Calculated properties

r2SCAN+DMFT at 600 K with a fixed double counting run on trigonal AlCrV in P3m1, No. 156, double counting: fixed, bands: r2scan, kelvin: 600 finished: magnetic ions' share of the states at the poorer edge of the gap by DMFT, taken as 0 if there is no gap or a wide band sets it = 0.00 %
hybrid DFT (HSE06) run on orthorhombic ordered Mg0.25Zn0.75Se in Pmn2_1, No. 31 finished: calculated least direct gap = 2.73 eV
DFT (r2SCAN) run on monoclinic MoCa2O5 in P2_1/c, No. 14, nonmagnetic calculation finished: volume = 14.3 Å³ per atom
DFT (r2SCAN) run on orthorhombic HfCuCsS3 in Pnma, No. 62 finished: mass that the first step gives off as S = 4.5 %
r2SCAN+rVV10 run on InGaGe2Te in C2221 finished: calculated least direct gap = 0.05 eV
r2SCAN+U run on tetragonal PtNi2O4 in P4_122, No. 91 finished: density = 8.16 g/cm³, energy above competing phases = 30 meV/atom
AFQMC on the volume (with the RPA's size correction and r2SCAN's curve) run on cubic BeO in F-43m, No. 216 finished: volume by AFQMC = 6.94 Å³ per atom, bulk modulus by AFQMC = 225 GPa; vs measured: BeO (P63mc): volume = 6.90 Å³/atom (diffraction), bulk modulus = 220.1 GPa (adiabatic)
SCAN run on Ti4Al2N in P-3m1 finished: volume = 14.8 Å³ per atom
DFT (r2SCAN) run on triclinic Mn2Si3O8 in P-1, No. 2 finished: formation energy = -2.68 eV per atom
r2SCAN+U run on rhombohedral Nb2MnLi2O5 in R3m, No. 160 finished: magnetisation with spins free to turn = 0.00 T, net moment per magnetic atom with spins free to turn = 0.00 μB
DFT (r2SCAN) run on monoclinic ordered Sn0.5Ge0.25Si0.25 in P2_1/m, No. 11 finished: magnetic moment = 0.00 μB per atom
DFT (r2SCAN) run on monoclinic GeNbO4 in C2/m, No. 12 finished: calculated least direct gap = 0.82 eV
r2SCAN+U run on monoclinic ZrCrCoO5 in P2_1/c, No. 14 finished: largest atomic moment = 2.41 μB, magnetisation = 0.00 T, lead of parallel spins over the best other order = -1 meV per magnetic atom
r2SCAN+rVV10 run on GeSbSe in Pnna finished: bulk modulus = 24 GPa
DFT (r2SCAN) run on tetragonal Ga2FeMn in I4/mmm, No. 139 finished: density = 7.75 g/cm³, energy above competing phases = 7 meV/atom, cohesive energy = 3.57 eV/atom, states at Fermi level = 0.28 per eV per atom
r2SCAN+U run on monoclinic CuSiO3 in C2/c, No. 15 finished: density = 4.50 g/cm³, energy above competing phases = 83 meV/atom
DFT (r2SCAN) run on orthorhombic MgB2C2 (100) in Pnnm, No. 58 (remark: may be polar) finished: surface energy = 1.82 J/m²
r2SCAN+U linear response run on tetragonal Fe2CuCa2SrO7 in P4/mmm, No. 123, transition: Néel finished: mean-field Néel temperature by linear response = 1008 K, Curie-Weiss temperature by linear response = -1029 K, magnon speed by linear response = 43.2 km/s
DFT (r2SCAN) run on monoclinic Au3Mn2Si in P2_1/m, No. 11 finished: volume = 16.4 Å³ per atom
DFT (r2SCAN) run on monoclinic CdMg5O6 in C2/m, No. 12 finished: shear modulus = 108 GPa, Young's modulus = 265 GPa
DFT (r2SCAN) run on monoclinic BiCuC2O6 in P2_1, No. 4 finished: magnetic moment = 0.00 μB per atom
r2SCAN+U run on tetragonal NiAs2O6 in P4_2/mnm, No. 136 (remark: not an altermagnet) finished: spin polarisation of a current along its best direction = 0.00 %, largest altermagnetic splitting = 0.00 eV, mean altermagnetic splitting = 0.000 eV
DFT (r2SCAN) run on monoclinic Al5RuCoFe3 in Pm, No. 6 finished: formation energy = -0.37 eV per atom
DFT (r2SCAN) run on orthorhombic W3Zr2B3 in Cmcm, No. 63 finished: volume = 13.1 Å³ per atom